W3ReS7Te [P3m1] / rVV10 / volume 19.3 Å³ per atom
La2CoTiS6 [P4/mmm] / MACE-MPA-0 (machine-learned potential) / elastic constant C44 20.08 GPa
Cd2AsCl [R3m], ε_biax = +0.8% in the (0001) plane / PBEsol / energy relative to the unstrained cell 0.933 meV/atom / mean in-plane stress, positive in tension 0.753 GPa
AlB3N3P [P3m1], pressurized to 0.5 GPa / GFN1-xTB (tight binding) / volume 8.6 Å³ per atom
InGa3Al2P6 [Cm] / MACE-MPA-0 (machine-learned potential) (remark: without LO-TO splitting) / highest zone-center phonon 428 cm⁻¹
OsCoSi4 [Cmce] / PBE / volume 13.8 Å³ per atom
hexagonal lanthanum chloride [P63/m], ε_biax = +1.2% in the (0001) plane / MACE-MPA-0 (machine-learned potential) / energy relative to the unstrained cell 1.004 meV/atom / mean in-plane stress, positive in tension 0.475 GPa
Sc2GaAl2Sb5 [Imm2] / LDA / volume 30.2 Å³ per atom
GaPSe4 [I-4], ε_biax = -2.4% in the (001) plane / PBE / electron effective mass 0.76 electron masses
K4Pd3CoF12 [P-1] / PBE+U / magnetic moment 0.06 μB per atom
AgCu2Ge [Pm], under uniaxial strain of -3% in the [010] direction / PBE (remark: doubtful) / energy relative to the unstrained cell 2.870 meV/atom
Ag5PS4Cl2 [Amm2], ε_biax = -1.6% in the (010) plane / PET-OMat-S (machine-learned potential) / volume 21.8 Å³ per atom; vs lab value: unstrained Ag5PS4Cl2 (Amm2): volume = 21.53 Å³/atom (diffraction)
Mo2SeTe3 [P3m1], at 4 GPa / rev-vdW-DF2 / volume 22.3 Å³ per atom
NiAs-type NbS [P63/mmc] / CHGNet 0.3.0 (machine-learned potential) / lowest optical phonon at the zone centre (negative if imaginary) -62.88 cm⁻¹
BaCu2O2 [I41/amd], -1.5% biaxial strain in the (100) plane / r2SCAN / electron effective mass 0.36 electron masses
CdScS2Cl [P2/m] / MS2 (remark: doubtful: it includes the strain energy of another functional's geometry) / formation energy -1.23 eV per atom
ordered FeSe0.5Te0.5 [P4/nmm] / revPBE / density of states within about 0.2 eV of the Fermi level 0.727 states/eV per atom / spin polarisation near the Fermi level 22.26 % / largest spin moment on one atom 2.053 μB
ZrRuB [P-62m] / PBEsol / formation energy -0.72 eV per atom
SnSi6C3 [Cm], pressurized to 9 GPa / PBEsol / volume 12.9 Å³ per atom
ordered In0.375Ga0.5Al0.125As [Pm], ε_biax = +2% in the (001) plane / PBE / energy relative to the unstrained cell 6.936 meV/atom / mean in-plane stress, positive in tension 2.155 GPa
NbMoN2 [P-6m2], ε_biax = -2% in the (0001) plane / PBE / density of states within about 0.2 eV of the Fermi level 0.497 states/eV per atom / mean Fermi velocity 3.672 10⁵ m/s / energy relative to the unstrained cell 17.52 meV/atom / mean in-plane stress, positive in tension -13.73 GPa
PbSnSSe [Amm2] / rev-vdW-DF2 / volume 26.5 Å³ per atom
cubic calcium zirconate [Pm-3m] / PBE0@PBE / theoretical smallest direct gap 6.354 eV
nickel / LDA / elastic constant C11 360.8 GPa / elastic constant C12 216.8 GPa / elastic constant C44 166.2 GPa / Poisson's ratio (Hill average) 0.305 / longitudinal speed of sound in a polycrystal 6.582 km/s / transverse speed of sound in a polycrystal 3.488 km/s; vs lab value: C11 = 248.1 GPa (single crystal, 300 K), C12 = 147.3 GPa (fcc), C44 = 123.5 GPa (single crystal, 298 K), Poisson's ratio = 0.309 (polycrystal, drawn rod, static lateral contraction), longitudinal speed of sound = 6040 m/s (298 K), transverse speed of sound = 2990 m/s
ScPbPBr2 [P-6m2], pressurized to 1.5 GPa / HSEsol / theoretical smallest direct gap 1.499 eV
V6AlSiC4 [P-6m2] / PET-OMat-S (machine-learned potential) (remark: without LO-TO splitting) / highest zone-center phonon 700 cm⁻¹
MnCo7 [Cmm2], +3% uniaxial strain along [100], other dimensions held / MEAM (force field) / energy relative to the unstrained cell 8.786 meV/atom / uniaxial stress, positive in tension 8.126 GPa
SnSiGe2 [Pm], -1.5% biaxial strain in the (100) plane / r2SCAN / longest distance from Sn to its first shell of neighbours 2.630 Å / strain normal to the (100) plane 0.849 %
Sc2Ti2O7 [Fd-3m] / r2SCAN / electron effective mass 1.21 electron masses
WMoS2Se2 [P-6m2], -4.5% biaxial strain in the (0001) plane, other dimensions held / PBE+D3(BJ) / static dielectric constant 14.3
TaNb5C6 [P-6], ε_biax = -2% in the (0001) plane / r2SCAN / volume 11.9 Å³ per atom
ordered Ge0.25Sn0.75S1.25Se0.75 [Pm], ε_biax = +1.6% in the (001) plane / LDA (remark: doubtful: the gap is so narrow that the bands may be inverted) / electron effective mass 0.11 electron masses